formula & symmetry & system & functional & remark & result & observed \\
\hline
luzonite-type Ga$_{0.75}$In$_{0.25}$N & - & - & WC & - & calculated smallest direct gap 0.900 eV & Ga0.75In0.25N (alloy, wurtzite, P63mc): band gap 2.71 eV (film, spectroscopic ellipsometry) \\
L12 AuCu$_{3}$ & Pm-3m & - & PBEsol & - & density of electronic states g(E) within roughly 0.2 eV on either side of the Fermi level 0.255 states/eV per atom; shear modulus (VRH average) 56.11 GPa; Young's modulus E in the Hill approximation 151.7 GPa; elastic constant C$_{11}$ 214.7 GPa; elastic constant C$_{12}$ 149.0 GPa; elastic constant C$_{44}$ 80.36 GPa & C11 190.7 GPa (single crystal), C12 138.3 GPa (fcc, single crystal, ordered), C44 66.3 GPa (fcc, single crystal, ordered); AuCu3 (fcc, Fm-3m): Young's modulus 114.74 GPa (polycrystal) \\
BaCdAsF & P4/nmm & - & optB88-vdW & - & average volume per atom 24.2 Å³ per atom & - \\
PtNiGeSi & Pmc21 & -0.5% biaxial strain in the (001) plane & PBEsol & - & a 3.499 angstrom; b-axis lattice constant 5.865 angstrom; c lattice constant 5.440 angstrom; ρ 10.55 g/cm3; mean nearest-neighbour distance 2.338 angstrom; shortest bond length from Si to its first coordination sphere 2.326 angstrom & - \\
SnSeTe & - & sheet & PBEsol & - & mean nearest-neighbour distance 2.853 angstrom; out-of-plane distance between the outermost atoms 4.013 angstrom; a 3.670 angstrom; mean Sn-site bond distance (CN = 6) 2.928 angstrom & - \\
In2TeS & R-3m & at 0.5 GPa & PBEsol & - & volumetric strain -0.859 % & - \\
Cs2Tl2I3Cl3 & R3m & -1% biaxial strain in the (0001) plane & SevenNet-l3i5 (machine-learned potential) & - & ΔE vs. the undeformed cell -2.258 meV/atom; average in-plane stress (tensile positive) -0.002 GPa & - \\
SnO & Pmn21 & +2.4% biaxial strain in the (010) plane & HSE06@PBE & - & calculated E$_{gap}$ 2.17 eV & unstrained SnO (P4/nmm): band gap 0.7 eV \\
monoclinic NaOH & P2$_{1}$/m & (001) in-plane biaxial strain of +2%, no out-of-plane cell relaxation & PBE & - & calculated E$_{gap}$ 2.79 eV & - \\
NbWS$_{4}$ & - & nanosheet, both in-plane lattice constants changed by -1.5% & GFN1-xTB (tight binding) & without LO-TO splitting & highest-frequency Γ mode without LO–TO splitting 426 1/cm & - \\
Mg2CdZnO4 & P4/mmm & +2% biaxial strain in the (110) plane & PBEsol & - & ΔE vs. the undeformed cell 7.422 meV/atom; average in-plane stress (tensile positive) 5.687 GPa & - \\
ordered MoS$_{0.5}$Te$_{1.5}$ & Imm2 & -1% (010) biaxial strain & r2SCAN+rVV10 & - & maximum first-shell Te–neighbour separation r$_{max}$ 2.733 angstrom; lattice strain perpendicular to the (010) planes 0.552 % & - \\